Calculated properties

InGaY4P6 (Cm) was studied in HISS, where its calculated smallest direct gap equals 0.668 eV.
InGa₂AlSb₂As₂ (Cm, No. 8) (-2% [001] uniaxial strain) was studied in mBEEF, where its volume equals 27.1 Å³/atom.
Within PBEsol, CuPbSb (P2₁3, No. 198) is found to have a density of states within about 0.4 eV of the Fermi level of 0.528 states/eV per atom and a highest zone-centre vibration of the computed cell of 188.8 cm⁻¹.
Within AM05, Ta₆Cr₂MoCo₃ (Immm, No. 71) is found to have a net magnetic moment of 0.25 μB/atom.
La₃FeGe (P4mm, No. 99) was studied in PET-OMat-S (machine-learned potential), where its formation energy equals -0.23 eV/atom.
Within r2SCAN, InGaSSe2 (Cc) (-0.5% biaxial strain in the (010) plane) is found to have an energy relative to the unstrained cell of 0.289 meV/atom and a mean in-plane stress, positive in tension of -0.354 GPa.
SiC (I2₁2₁2₁, No. 24) (-1% (001) biaxial strain) was studied in Tersoff (force field) (remark: doubtful: it relaxed to a cell whose proportions differ from the given one's by over 8%), where its volume equals 11.1 Å³/atom. In the lab, unstrained SiC (24-layer polytype, R3m) shows a volume of 10.37 Å³/atom (diffraction).
Within rMS-RPBEl, MgCd₂ZnS₃O (Pm, No. 6) (remark: doubtful: it includes the strain energy of another functional's geometry) is found to have an energy of mixing from MgCd2ZnO4 and MgCd2ZnS4 in the Pm structure of 40.95 meV/atom.
Within r2SCAN, CaAl4O7 (C2/c) is found to have a formation energy of -3.32 eV/atom. In experiments on it, the formation enthalpy is -4004 kJ/mol, or -3.458 eV/atom (298 K).
TaPd (P4/nmm) was studied in r2SCAN, where its volume equals 16.4 Å³/atom.
Within DD-r2SCANH, Ga₂Al₃Sb₅ (Imm2, No. 44) is found to have a calculated smallest direct gap of 1.477 eV.
Within WC, CuIn₃Sb₂Te₂ (P-4m2, No. 115) (remark: doubtful: it includes the strain energy of another functional's geometry) is found to have a formation energy of -0.14 eV/atom.
K₃F₂Cl (P-3m1, No. 164) was studied in HSE06, where its density equals 2.283 g/cm³, its mean distance to the nearest neighbour equals 2.803 Å, its lattice constant a equals 4.012 Å, its lattice constant c equals 9.952 Å and its mean distance from the K site to its 6 nearest neighbours equals 2.856 Å.
Within PBEsol, TiIn₃ (I4/mmm, No. 139) is found to have a formation energy of -0.11 eV/atom.
ScTaN₂O (Pmc2₁, No. 26) was studied in HSE06, where its calculated smallest direct gap equals 3.044 eV.
W₃MoS₄O₄ (Pm, No. 6) (-3% [100] uniaxial strain) was studied in HSE06+D3(BJ), where its calculated band gap equals 1.49 eV.
TlIrTe₂ (P-3m1, No. 164) was studied in SG4 (remark: without LO-TO splitting), where its highest zone-center phonon frequency equals 185 cm-1.
TaNbZn (P4/nmm, No. 129) was studied in r2SCAN, where its resistivity times mean free path, ρλ (along c) equals 17.40 10⁻¹⁶ Ω m².
YAgSi (P6₃mc, No. 186) was studied in PBEsol, where its formation energy equals -0.63 eV/atom.
Within PBEsol, GaAl₅SbAs₅ (P3m1, No. 156) (-1.5% (0001) biaxial strain) is found to have a calculated smallest direct gap of 0.221 eV.
Within TASK, InAl₅As₃Sb₃ (P3m1, No. 156) is found to have a mean electron effective mass of 0.15 m_e.
Within LDA, GeSi₃O₈ (Pmmm, No. 47) is found to have a formation energy of -2.78 eV/atom.
Within PET-MAD-S 1.6 (machine-learned potential), CsLiCdF₆ (P312, No. 149) (remark: without LO-TO splitting) is found to have a highest zone-center phonon frequency of 460 cm-1.
Within r2SCAN, Ba₂CaSe₃ (P-3m1, No. 164) is found to have an elastic constant C13 of 29.82 GPa, an elastic constant C33 of 70.71 GPa, an elastic constant C44 of 32.87 GPa, a Poisson's ratio (Hill average) of 0.252, a longitudinal speed of sound in a polycrystal of 4.049 km/s and a transverse speed of sound in a polycrystal of 2.332 km/s.
hexagonal La2O3 (P-3m1) (-1.5% uniaxial strain along [11-20]) was studied in r2SCAN, where its lattice constant a equals 3.949 Å, its lattice constant c equals 6.151 Å, its density equals 6.595 g/cm³, its mean distance to the nearest neighbour equals 2.428 Å, its shortest distance from La to its first shell of neighbours equals 2.361 Å and its longest distance from La to its first shell of neighbours equals 2.788 Å. As measured, unstrained La2O3 (D5_2 type, P-3m1) has a = 3.94, c = 6.14 Å. As measured, unstrained La2O3 (hexagonal, P-3m1) has a density of 6.51 g/cm³ (X-ray).
Hg₄SSeTe₂ (P3m1, No. 156) was studied in Stillinger-Weber (force field), where its shear modulus (Hill average) equals 16.26 GPa, its Young's modulus (Hill average) equals 43.89 GPa, its elastic constant C11 equals 70.07 GPa, its elastic constant C12 equals 38.86 GPa, its elastic constant C13 equals 35.86 GPa and its elastic constant C33 equals 77.36 GPa.
Na4H4TeS3 (Cm) was studied in r2SCAN, where its calculated smallest direct gap equals 1.116 eV.
Within PBEsol, Eu₂NiPdZn₂Al₄ (Amm2, No. 38) is found to have a density of 6.363 g/cm³, a mean distance to the nearest neighbour of 2.564 Å, a lattice constant a of 5.868 Å, a lattice constant b of 5.864 Å, a lattice constant c of 10.73 Å and a mean distance from Ni to its 5 nearest neighbours of 2.398 Å.
Cs2CaCd2Te4 (C2/m) was studied in r2SCAN, where its lattice constant a equals 17.53 Å, its lattice constant b equals 4.658 Å, its lattice constant c equals 9.013 Å, its density equals 4.947 g/cm³, its mean distance to the nearest neighbour equals 3.100 Å and its β of the conventional cell equals 108.2 °.
Within SevenNet-l3i5 (machine-learned potential), TaGa₂Al (I-4m2, No. 119) is found to have a volume of 16.0 Å³/atom.
Within PET-OMat-S (machine-learned potential), Sc₂Ir₃Zn (P-3m1, No. 164) is found to have a bulk modulus of 165 GPa.
ZnGa₃Si₄ (Imm2, No. 44) was studied in PBEsol, where its volume equals 16.4 Å³/atom.